[TM] orthorhombic HfPt3Pd4(010) slab (Immm, No. 71), film thickness 4.0 Å (remark: doubtful): density of states within about 0.2 eV of the Fermi level = 0.926 states/eV per atom
[HSE12] tetragonal LaAg2Sn2 (I4/mmm, No. 139): density of states within about 0.2 eV of the Fermi level = 0.201 states/eV per atom
[PBEsol] orthorhombic WNiAl(100) slab (Cmmm, No. 65), film thickness 8.1 Å: density of states within about 0.2 eV of the Fermi level = 0.891 states/eV per atom
[LDA] trigonal Pd2Cu7(11-20) slab (P-31m, No. 162), film thickness 6.8 Å: density of states within about 0.2 eV of the Fermi level = 0.395 states/eV per atom
[rev-vdW-DF2] Pt2Cu13 (P-1), (010) surface, 10.7 Å film: density of states within about 0.2 eV of the Fermi level = 0.374 states/eV per atom
[OFR2] rhombohedral RuRh4(10-11) slab (R-3m, No. 166), film thickness 4.6 Å: density of states within about 0.2 eV of the Fermi level = 1.835 states/eV per atom
[HSE06] Pd2NiSn4 (R-3m), (10-11) surface, 10.8 Å film: density of states within about 0.2 eV of the Fermi level = 0.384 states/eV per atom
[LDA] InSn (I41/amd), (110) surface, 6.9 Å film: density of states within about 0.2 eV of the Fermi level = 0.408 states/eV per atom
[PBEsol] VSnS4 (Imma), (110) surface, 7.4 Å film: density of states within about 0.2 eV of the Fermi level = 0.352 states/eV per atom, largest spin moment on one atom = 1.175 μB
[r²SCAN+rVV10] rhombohedral ScMoO2(11-20) slab (R-3m, No. 166), film thickness 6.0 Å: density of states within about 0.2 eV of the Fermi level = 0.229 states/eV per atom
[LDA] monoclinic CrPd2Au6(100) slab (C2/m, No. 12), film thickness 11.5 Å (remark: not the ground state): density of states within about 0.2 eV of the Fermi level = 0.511 states/eV per atom, spin polarisation near the Fermi level = 35.43 %, largest spin moment on one atom = 3.646 μB
[r2SCAN] tetragonal Ti2TaZn(110) slab (P4/mmm, No. 123), film thickness 9.1 Å (remark: doubtful: the cells may differ in a second way, such as a distortion that only some of them made, so their differences needn't come from the stated change): density of states within about 0.2 eV of the Fermi level = 1.308 states/eV per atom
[r²SCAN+SOC] hexagonal ScPdSi(11-20) slab (P-6m2, No. 187), film thickness 10.6 Å (remark: doubtful: the cells may differ in a second way, such as a distortion that only some of them made, so their differences needn't come from the stated change): density of states within about 0.2 eV of the Fermi level = 0.430 states/eV per atom
[r2SCAN] W6Ag, (110) surface slab, roughly 8 Å in thickness, a {521} face of the cubic parent, outermost tungsten substituted with tantalum: density of states within about 0.2 eV of the Fermi level = 0.753 states/eV per atom
[vdW-DF-cx] tetragonal VMo4Ir5(101) slab (P4/mmm, No. 123), film thickness 10.8 Å: density of states within about 0.2 eV of the Fermi level = 0.912 states/eV per atom
[BLYP] Ni7In3 (C2/m), (100) surface, 13.0 Å film: density of states within about 0.2 eV of the Fermi level = 1.050 states/eV per atom
[r2SCAN] tetragonal Ba8Ca(100) slab (I4/mmm, No. 139), film thickness 12.8 Å (remark: doubtful: the cells may differ in a second way, such as a distortion that only some of them made, so their differences needn't come from the stated change): density of states within about 0.2 eV of the Fermi level = 1.734 states/eV per atom
[rMS-RPBEl] tetragonal LaPd2GaGe (P4/nmm, No. 129): density of states within about 0.2 eV of the Fermi level = 0.623 states/eV per atom
[optB86b-vdW] Sc2ZrNiAu2Al3 (Amm2), (010) surface, 18.7 Å film: density of states within about 0.2 eV of the Fermi level = 0.660 states/eV per atom
[r2SCAN] orthorhombic Co3Pt3Ni2 (Immm, No. 71): density of states within about 0.2 eV of the Fermi level = 0.888 states/eV per atom, spin polarisation near the Fermi level = -75.22 %, largest spin moment on one atom = 2.088 μB
[r²SCAN+rVV10] tetragonal W2RuNi (I4/mmm, No. 139): density of states within about 0.2 eV of the Fermi level = 0.433 states/eV per atom, mean Fermi velocity = 6.805 10⁵ m/s
[WC+SOC] hexagonal NbGe2 (P6422, No. 181): density of states within about 0.2 eV of the Fermi level = 0.412 states/eV per atom
[r²SCAN+SOC] cubic CaScZnGa (F-43m, No. 216): density of states within about 0.2 eV of the Fermi level = 0.460 states/eV per atom, mean Fermi velocity = 4.873 10⁵ m/s
[HSE06] Pt3Pd2Ga (C2/m), (010) surface, 12.5 Å film: density of states within about 0.2 eV of the Fermi level = 0.718 states/eV per atom
[PBEsol] ε-HFeO2: density of states within about 0.2 eV of the Fermi level = 0.466 states/eV per atom, spin polarisation near the Fermi level = -99.72 %, largest spin moment on one atom = 0.846 μB; vs measured: HFeO2 (Pnma): ordered moment 3.64 μB (for Fe, at 65 K, by neutron diffraction, on a powder)
[r2SCAN] Co5Ga4Al (P4/mmm), (101) surface, 8.3 Å film (remark: doubtful: the cell isn't fully relaxed): density of states within about 0.2 eV of the Fermi level = 0.419 states/eV per atom, spin polarisation near the Fermi level = 10.81 %, largest spin moment on one atom = 1.885 μB
[PBEsol] monoclinic CaNi2In2 (C2/m, No. 12): density of states within about 0.2 eV of the Fermi level = 0.632 states/eV per atom, shear modulus (Hill average) = 26.70 GPa, Young's modulus (Hill average) = 71.40 GPa, Poisson's ratio (Hill average) = 0.337, longitudinal speed of sound in a polycrystal = 4.068 km/s, transverse speed of sound in a polycrystal = 2.017 km/s
[LDA] ScSbSe, (110) film, about 11 Å thick (on the ordered crystal's own axes), with Y for the outermost Sc: density of states within about 0.2 eV of the Fermi level = 0.412 states/eV per atom
[OFR2] orthorhombic Pd3Te2 (Cmcm, No. 63): density of states within about 0.2 eV of the Fermi level = 0.610 states/eV per atom
[r2SCAN] tetragonal Nb6MoRu(100) slab (I4/mmm, No. 139), film thickness 6.8 Å (remark: doubtful): density of states within about 0.2 eV of the Fermi level = 0.990 states/eV per atom
[MS-PBEl] cubic ZrNbMn2 (Fm-3m, No. 225): density of states within about 0.2 eV of the Fermi level = 0.753 states/eV per atom, mean Fermi velocity = 4.393 10⁵ m/s, spin polarisation near the Fermi level = -30.53 %, largest spin moment on one atom = 0.207 μB
[r²SCAN+SOC] tetragonal Pd8Te(100) slab (I4/mmm, No. 139), film thickness 8.3 Å: density of states within about 0.2 eV of the Fermi level = 1.109 states/eV per atom